{"compound": "MnP-type platinum monosilicide", "experiment": "formation enthalpy = -120 kJ/mol (298.15 K)", "method": "PBE", "remark": "doubtful: it includes the strain energy of another functional's geometry", "formation energy [eV/atom]": -0.63}